Simulation summary

Calculations on SrCoF4 [Ama2] with hybrid DFT (HSE06) yield a computed minimum vertical gap between the valence and conduction bands of 5.03 eV.
Calculations on CaZnAsCl [R-3m] with hybrid DFT (HSE06) yield a computed minimum vertical gap between the valence and conduction bands of 1.78 eV and a computed SOC-corrected band gap of 1.70 eV.
With hybrid DFT (HSE06), we obtain for K2TlPu3O12 [R-3m] a computed minimum vertical gap between the valence and conduction bands of 2.11 eV.
Calculations on YAcF6 [P42/m] with DFT (r2SCAN) yield a computed minimum vertical gap between the valence and conduction bands of 7.90 eV and a computed SOC-corrected band gap of 7.77 eV.
Calculations on CuP4Se3I [Cmce] with hybrid DFT (HSE06) yield a computed minimum vertical gap between the valence and conduction bands of 1.83 eV, a computed SOC-corrected band gap of 1.77 eV and a computed lowest direct energy gap with spin–orbit effects of 1.77 eV.
Calculations on (NH4)2HAsO4 [P21/c] with r²SCAN+rVV10 yield a computed minimum vertical gap between the valence and conduction bands of 4.77 eV.
With hybrid DFT (HSE06), we obtain for AgPdTi2F11 [C2/m] a computed minimum vertical gap between the valence and conduction bands of 2.89 eV.
Calculations on C15H10CdO6 [P2/c] with hybrid DFT (HSE06) yield a computed minimum vertical gap between the valence and conduction bands of 3.31 eV and a computed SOC-corrected band gap of 3.31 eV.
With hybrid DFT (HSE06), we obtain for Rb5Br4Cl [I4/mmm] a computed minimum vertical gap between the valence and conduction bands of 5.57 eV, a computed SOC-corrected band gap of 5.40 eV and a computed lowest direct energy gap with spin–orbit effects of 5.40 eV.
With hybrid DFT (HSE06), we obtain for C30H39N3O7 [P1] a computed minimum vertical gap between the valence and conduction bands of 5.44 eV and a computed SOC-corrected band gap of 5.40 eV.
Calculations on FrAg3O2 [P-3m1] with hybrid DFT (HSE06) yield a computed minimum vertical gap between the valence and conduction bands of 2.70 eV, a computed SOC-corrected band gap of 2.46 eV and a computed lowest direct energy gap with spin–orbit effects of 2.67 eV.
Calculations on C7H7BrO [P21] with hybrid DFT (HSE06) yield a computed minimum vertical gap between the valence and conduction bands of 4.89 eV and a computed SOC-corrected band gap of 4.52 eV.
Calculations on TlAg2SnBr8 [P-1] with hybrid DFT (HSE06) yield a computed minimum vertical gap between the valence and conduction bands of 0.64 eV and a computed SOC-corrected band gap of 0.48 eV.
With hybrid DFT (HSE06), we obtain for MgZn6V12O24 [P1] a computed minimum vertical gap between the valence and conduction bands of 1.70 eV.
Calculations on La2TiS5 [Pnma] with DFT (r2SCAN) yield a computed minimum vertical gap between the valence and conduction bands of 1.04 eV.
Calculations on Ag3RhF8 [C222] with hybrid DFT (HSE06) yield a computed minimum vertical gap between the valence and conduction bands of 0.41 eV.
With hybrid DFT (HSE06), we obtain for K3AsO3S [R3c] a computed minimum vertical gap between the valence and conduction bands of 4.76 eV and a computed SOC-corrected band gap of 4.74 eV.
With hybrid DFT (HSE06), we obtain for KTlPdBr4 [Pmmm] a computed minimum vertical gap between the valence and conduction bands of 2.06 eV, a computed SOC-corrected band gap of 1.99 eV and a computed lowest direct energy gap with spin–orbit effects of 2.04 eV.
Calculations on Ruddlesden–Popper NaLaTiO4 with hybrid DFT (HSE06) yield a computed minimum vertical gap between the valence and conduction bands of 4.37 eV and a computed SOC-corrected band gap of 4.25 eV.
With hybrid DFT (HSE06), we obtain for TlCa2PuCl8 [P2/m] a computed minimum vertical gap between the valence and conduction bands of 3.25 eV.
With hybrid DFT (HSE06), we obtain for SrB2Se4 [P21/c] a computed minimum vertical gap between the valence and conduction bands of 3.10 eV and a computed SOC-corrected band gap of 3.08 eV.
With r²SCAN+U, we obtain for NaPuMoO4(SeO4) [I-4] a computed minimum vertical gap between the valence and conduction bands of 1.29 eV and a computed SOC-corrected band gap of 1.10 eV.
With hybrid DFT (HSE06), we obtain for Fe3CrSn2(PO4)6 [R3] a computed minimum vertical gap between the valence and conduction bands of 1.71 eV and a computed SOC-corrected band gap of 1.64 eV.
With hybrid DFT (HSE06), we obtain for K2LiTaO4 [I-4] a computed minimum vertical gap between the valence and conduction bands of 5.93 eV, a computed SOC-corrected band gap of 5.92 eV and a computed lowest direct energy gap with spin–orbit effects of 5.92 eV.
Calculations on Sr4SbAsO [I4mm] with hybrid DFT (HSE06) yield a computed minimum vertical gap between the valence and conduction bands of 1.80 eV, a computed SOC-corrected band gap of 1.59 eV and a computed lowest direct energy gap with spin–orbit effects of 1.64 eV.
With hybrid DFT (HSE06), we obtain for ZnTe [P6422] a computed minimum vertical gap between the valence and conduction bands of 1.44 eV, a computed SOC-corrected band gap of 1.27 eV and a computed lowest direct energy gap with spin–orbit effects of 1.30 eV. When ZnTe (F-43m) is measured, the band gap is 2.26 eV. When ZnTe (sphalerite, F-43m) is measured, the band gap is 2.25 eV (at Γ).
Calculations on Cd2TeSe [R3m] with GW (G0W0 from r²SCAN) yield a computed minimum vertical gap between the valence and conduction bands of 1.30 eV, a quasiparticle weight at the valence band maximum of 0.77, a Z factor at the conduction band edge of 0.79, a computed SOC-corrected band gap of 1.05 eV and a computed lowest direct energy gap with spin–orbit effects of 1.05 eV.
Calculations on NaCeCl4 [P-1] with hybrid DFT (HSE06) yield a computed minimum vertical gap between the valence and conduction bands of 4.59 eV.
With hybrid DFT (HSE06), we obtain for CaH2P4O12 [P21/c] a computed minimum vertical gap between the valence and conduction bands of 7.78 eV and a computed SOC-corrected band gap of 7.78 eV.
With hybrid DFT (HSE06), we obtain for Rb3SbSe4 [Pnma] a computed minimum vertical gap between the valence and conduction bands of 2.38 eV, a computed SOC-corrected band gap of 2.37 eV and a computed lowest direct energy gap with spin–orbit effects of 2.37 eV.
Calculations on KTbCr2O8 [P212121] with DFT (r2SCAN) (remark: 4f levels left out) yield a computed minimum vertical gap between the valence and conduction bands of 3.01 eV.
Calculations on SrFeP2O7 [P21/c] with hybrid DFT (HSE06) yield a computed minimum vertical gap between the valence and conduction bands of 4.24 eV.